Simulation summary

Compound  Space group  System  Functional  Volume [Å³/atom]  expt.
tetragonal SnAuCu  #139  -  PBEsol  17.7  -
anatase-type SnO2  -  -  rev-vdW-DF2  14.4  SnO2 (P42/mnm): volume = 11.92 Å³/atom (diffraction)
rock-salt ScN  Fm-3m  at 4 GPa  r²SCAN+rVV10  11.2  ScN (Fm-3m) at ambient pressure: volume = 10.94 Å³/atom (diffraction)
tetragonal Cu2Ge  #129  -  PBEsol  13.4  -
tetragonal PdNi  #141  -  PBEsol  12.6  -
zinc-blende GaP  F-43m  at 1 GPa  r²SCAN  20.3  GaP (F-43m) at ambient pressure: volume = 20.24 Å³/atom (diffraction)
MAX-phase AlTi2N  -  P = 10 GPa  PBE  12.5  -
trigonal PtRb2Si2  #164  -  SevenNet-l3i5+D3(BJ) (machine-learned potential)  39.2  -
trigonal Al2BeC2  #164  -  PBEsol  9.8  -
cubic CuY  #221  -  TPSS  20.5  -
Ti2CSn MAX phase  P63/mmc  -1% uniaxial strain along [0001]  LDA  14.2  -
rhombohedral AlBAs2  #160  P = 15 GPa  TPSS  16.2  -